Calculations on Ca6ZnCoTi2O12 in R32 with PBEsol yield a largest spin moment on one atom of 2.439 μB. Measurements on Li2CoCl4 (Cmmm) find an ordered moment of 2.19 μB (low temperature orthorhombic, for Co, 3.5 K, neutron powder diffraction). Calculations on the lithium cobalt chloride Li$_{2}$CoCl$_{4}$ in Cmmm, orthorhombic with PBEsol yield a largest spin moment on one atom of 2.445 μB. With r2SCAN, we obtain for an atomically thin sheet of TiCl3 (titanium chloride) (with the lattice vectors of AlCl3) a largest spin moment on one atom of 0.791 μB. With r2SCAN, we obtain for the lithium magnesium chromium fluoride LiMgCrF$_{6}$ in P321, trigonal a largest spin moment on one atom of 2.870 μB.